We ran DFT-HSE06 on YInCl4 (space group C2/c) and found that its computed smallest valence-to-conduction band separation at the same k-point is 4.21 eV and its computed fundamental gap including spin–orbit effects is 4.11 eV.
When Rb2PuI6 (space group P-1) is calculated with DFT-HSE06, the computed smallest valence-to-conduction band separation at the same k-point is 1.52 eV.
When Na2Hf(PO4)2 (space group P-3) is calculated with DFT-r2SCAN, the computed smallest valence-to-conduction band separation at the same k-point is 5.83 eV and the computed fundamental gap including spin–orbit effects is 5.81 eV.
We ran DFT-HSE06 on K3ErY2Se6 (space group C2/m) (remark: 4f levels left out) and found that its computed smallest valence-to-conduction band separation at the same k-point is 3.30 eV.
When Sr3LaV2O8 (space group Amm2) is calculated with DFT-HSE06, the computed smallest valence-to-conduction band separation at the same k-point is 1.76 eV.
When zircon DyVO4 is calculated with DFT-HSE06 (remark: 4f levels left out), the computed smallest valence-to-conduction band separation at the same k-point is 4.49 eV. When it is measured, the band gap is 3.72 eV (powder, diffuse reflectance).
When Tl2SiS3 (space group P-1) is calculated with DFT-HSE06, the computed smallest valence-to-conduction band separation at the same k-point is 2.77 eV, the computed fundamental gap including spin–orbit effects is 2.52 eV and the computed SOC-corrected minimum direct gap is 2.61 eV. Measurements on it find a band gap of 2.6 eV.
When K2PtTe3O12 (space group R-3m) is calculated with DFT-HSE06, the computed smallest valence-to-conduction band separation at the same k-point is 2.82 eV, the computed fundamental gap including spin–orbit effects is 2.67 eV and the computed SOC-corrected minimum direct gap is 2.67 eV.
When Tl2MnNp2Se6 (space group C2/m) is calculated with DFT-HSE06, the computed smallest valence-to-conduction band separation at the same k-point is 1.67 eV.
We ran DFT-HSE06 on RuS3O9 (space group Cc) and found that its computed smallest valence-to-conduction band separation at the same k-point is 2.85 eV and its computed fundamental gap including spin–orbit effects is 2.75 eV.
We ran DFT-HSE06 on Ag2MnSiSe4 (space group I-42m) and found that its computed smallest valence-to-conduction band separation at the same k-point is 1.86 eV.
When NiMn2Fe3(PO4)6 (space group P1) is calculated with DFT-HSE06, the computed smallest valence-to-conduction band separation at the same k-point is 1.42 eV.
When TlBH4 (space group Imm2) is calculated with DFT-HSE06, the computed smallest valence-to-conduction band separation at the same k-point is 4.81 eV, the computed fundamental gap including spin–orbit effects is 3.96 eV and the computed SOC-corrected minimum direct gap is 4.43 eV.
When NaLi3ZnTeO6 (space group C2) is calculated with DFT-HSE06, the computed smallest valence-to-conduction band separation at the same k-point is 4.84 eV, the computed fundamental gap including spin–orbit effects is 4.66 eV and the computed SOC-corrected minimum direct gap is 4.85 eV.
We ran GW (G0W0@r2SCAN) on Mg2Al2Se5 (space group P-3m1) and found that its computed smallest valence-to-conduction band separation at the same k-point is 2.89 eV, its renormalisation factor Z at the valence-band maximum is 0.79, its QP renormalization factor Z_CBM is 0.81, its computed fundamental gap including spin–orbit effects is 2.76 eV and its computed SOC-corrected minimum direct gap is 2.76 eV.
When CH3NH3AsO2·H2O (space group P2_1) is calculated with DFT-HSE06, the computed smallest valence-to-conduction band separation at the same k-point is 5.33 eV and the computed fundamental gap including spin–orbit effects is 5.13 eV.
When K2Ca4Si8O21 (space group P-1) is calculated with DFT-HSE06, the computed smallest valence-to-conduction band separation at the same k-point is 6.40 eV and the computed fundamental gap including spin–orbit effects is 6.39 eV.
When KDyMgCl6 (space group P-31c) is calculated with DFT-HSE06 (remark: 4f levels left out), the computed smallest valence-to-conduction band separation at the same k-point is 6.79 eV.
We ran DFT-HSE06 on ordered Rb0.5Na0.5O2 (space group P-1) and found that its computed smallest valence-to-conduction band separation at the same k-point is 2.19 eV.
We ran DFT-HSE06 on PaZrI4 (space group Cm) and found that its computed smallest valence-to-conduction band separation at the same k-point is 0.92 eV.
When KZnPuS3 (space group Cmcm) is calculated with DFT-HSE06, the computed smallest valence-to-conduction band separation at the same k-point is 2.36 eV.
When Be2InO2(PO4) (space group C2/c) is calculated with DFT-HSE06, the computed smallest valence-to-conduction band separation at the same k-point is 5.18 eV and the computed fundamental gap including spin–orbit effects is 5.16 eV.
When RuO2F (space group Pnna) is calculated with DFT-r2SCAN, the computed smallest valence-to-conduction band separation at the same k-point is 1.19 eV.
We ran DFT-HSE06 on Rb3VO(CO3)(O2)2 (space group Cm) and found that its computed smallest valence-to-conduction band separation at the same k-point is 4.23 eV and its computed fundamental gap including spin–orbit effects is 4.13 eV.